DFT results

DFT-PBE predicts that Sn$_2$SeTe [#166] (+2.25% shear strain between [1-100] and [0001]) has an energy relative to the unstrained structure of 2.065 meV/atom and a shear component of the stress tensor of 0.987 GPa.

DFT-PBE predicts that In$_2$Ga$_3$AlSb$_6$ [#25] has an average volume per atom of 32.5 A^3/atom.

DFT-PBEsol gives CrN [P-6m2] a density of states within about 0.2 eV of the Fermi energy of 0.669 states/eV per atom and a Fermi velocity averaged over the Fermi surface of 3.456 10⁵ m/s.

DFT (r2SCAN) gives rock-salt lanthanum mononitride [#225] an average volume per atom of 18.6 A^3/atom. In experiments on it, the volume is 18.30 Å³/atom (diffraction).

RPBE gives In$_3$AlN$_4$ [#8] (+1.5% biaxial strain in the (001) plane, other dimensions held) (remark: doubtful: the gap is so narrow that the bands may be inverted) a hole effective mass (harmonic mean over directions) of 0.139 m_0.

DFT-PBE predicts that Fe2SnSi [P-6m2] (at 9 GPa) has a total magnetic moment per atom of 0.54 μB/atom.

DFT-PBE gives bcc elemental sodium an average volume per atom of 37.1 A^3/atom. In experiments on it, the volume is 37.98 Å³/atom (78 K, diffraction).

MACE-MPA-0 (machine-learned potential) gives MgSc$_2$GeO$_6$ [#123] a formation energy from the elements of -2.35 eV/atom.

DFT-PBE gives a sheet of MoTe2 (-3% biaxial strain in its plane) a theoretical energy gap of 0.00 eV.

RPBE predicts that InGaO$_3$ [#155] (-1.2% biaxial strain in the (0001) plane) has a theoretical energy gap of 1.25 eV. As measured, unstrained InGaO3 (β-Ga2O3 type, C2/m) has a band gap of 3.3 eV (approximate).

DFT-PBEsol gives strontium hafnium niobium oxide (Sr2HfNbO6) [No. 87] (biaxially strained by -2.25% in the (100) plane) an average volume per atom of 12.8 A^3/atom.

DFT-PBE predicts that a two-dimensional crystal of zirconium(IV) telluride (ZrTe$_2$) has a theoretical energy gap of 0.46 eV.

HSE06@PBE gives CsRbH$_2$ [#166] a theoretical direct band gap of 3.423 eV.

DFT-PBEsol gives CaZn$_2$S$_2$Se [#156] (remark: doubtful: the cell is unstable against strain in DFT) a stiffness matrix element C11 of 75.64 GPa, a stiffness matrix element C12 of 46.52 GPa, a stiffness matrix element C13 of 37.39 GPa, a stiffness matrix element C33 of 112.5 GPa and a stiffness matrix element C44 of -31.55 GPa.

DFT (LDA) predicts that ZrVN2 [R-3m] (on the lattice of ZrTiN2) has a density of states within about 0.2 eV of the Fermi energy of 0.549 states/eV per atom and a Fermi velocity averaged over the Fermi surface of 4.246 10⁵ m/s.

PET-MAD-S 1.6 (machine-learned potential) predicts that WNbSi4 [C2/m] (remark: without LO-TO splitting) has a highest-frequency Γ mode without LO–TO splitting of 389 1/cm.